chromium tin germanide (Cr3SnGe2) in #191 by HSE12s (remark: without LO-TO splitting) => highest phonon wavenumber at q = 0 (without LO–TO splitting) 404 1/cm
lithium rubidium sulfide (LiRbS) in #131 by HSE => theoretical bandgap energy 2.54 eV
Cu3Au-type Ir3V by optB88-vdW => DOS within ~0.2 eV of EF 0.598 states/eV per atom, average vF 4.553 10⁵ m/s
intermetallic YPtNi in #74 by r²SCAN+rVV10 (remark: doubtful: the average over energy may be far from the value at the Fermi level itself, and can even change the other way) => DOS within ~0.2 eV of EF 0.494 states/eV per atom
HgMnSeTe in #156 by r²SCAN (remark: not the ground state; without LO-TO splitting) => highest phonon wavenumber at q = 0 (without LO–TO splitting) 216 1/cm
Rb5KO2Te in P4/mmm by r²SCAN => softest optical mode frequency at q = 0 (negative if unstable) 36.21 1/cm
Cs3Ag2Cl in P4/mmm by r²SCAN => V/N 40.6 Å³/atom
strontium silver lead chloride (SrAg2PbCl6) in #148, at 1.5 GPa by HSE => theoretical bandgap energy 4.48 eV
nickel niobium vanadium oxide (NiNbVO6) in #1 by HSE => theoretical bandgap energy 3.59 eV
potassium cesium fluoride (KCs2F3) in #139 by LDA (remark: doubtful: it relaxed to a cell whose proportions differ from the given one's by over 8%) => mh* (harmonic average over directions) 8.064 mₑ
intermetallic IrRhZnAl in #216 by GGA-PBEsol => formation energy from the elements -0.69 eV atom⁻¹
RbCuSe in P-6m2 by HSE => formation energy from the elements -0.81 eV atom⁻¹
scandium platinum bismuth antimonide (Sc2Pt2BiSb) in #115 by LDA => energy relative to the composition-weighted average of ScPtSb and ScPtBi in their F-43m forms 1.619 meV per atom
wurtzite CdTe in #186, +3% biaxial strain in the (11-20) plane, other dimensions held by SevenNet-l3i5 (machine-learned potential) (remark: without LO-TO splitting) => highest phonon wavenumber at q = 0 (without LO–TO splitting) 118 1/cm; vs expt.: unstrained CdTe (F-43m): highest zone-centre phonon 141 cm⁻¹ (Raman scattering)
titanium tin carbide (Ti2SnC) in #160 by PET-OMat-S (machine-learned potential) (remark: without LO-TO splitting) => highest phonon wavenumber at q = 0 (without LO–TO splitting) 605 1/cm
intermetallic TaPtCoAl in #99 by GGA-PBEsol (remark: without LO-TO splitting) => highest phonon wavenumber at q = 0 (without LO–TO splitting) 354 1/cm
SrTi2Pt2 in I4/mmm by GGA-PBEsol => intrinsic resistivity at 300 K 20.8 μΩ·cm
magnesium tin zinc oxide (Mg2SnZnO4) in #25 by rVV10 => isotropic aggregate VS 2.674 km s⁻¹, Debye temperature from elastic constants 384.1 K
GaBr2I in #194, -1% biaxial strain in the (11-20) plane by PET-OMat-S (machine-learned potential) => strain energy 0.589 meV per atom, ⟨σ∥⟩ (tension positive) -0.193 GPa
intermetallic Co10TiAl in #44 by r²SCAN (remark: doubtful) => DOS within ~0.4 eV of EF 0.939 states/eV per atom, electron spin polarization in an energy window around EF -63.52 %, highest Gamma-point phonon wavenumber of the calculated cell 361.8 1/cm, largest local spin magnetic moment μ_spin 1.793 Bohr magnetons, energy relative to the composition-weighted average of Co5Al and Co5Ti in their P-62m forms 13.01 meV per atom
rubidium potassium sodium bromide (RbK2NaBr4) in #10, +1.5% biaxial strain in the (001) plane by r²SCAN+D3(BJ)-ATM => strain energy 1.079 meV per atom, ⟨σ∥⟩ (tension positive) 0.330 GPa
intermetallic CaAg2 in #74, +1.5% biaxial strain in the (010) plane by r²SCAN => d_max from Ag to its first coordination shell 3.464 Å, lattice strain Δd/d0 of the (010) planes -1.406 %
intermetallic WRuCoPt in #47 by r²SCAN+rVV10 => magnetic moment 0.31 μ_B/atom
RhIn2 in Fm-3m by r²SCAN => volumetric mass density 8.747 g/cm3, average nearest-neighbor distance 2.737 Å, length of lattice vector a 6.321 Å, Rh-site bond length averaged over the 8 nearest neighbours 2.737 Å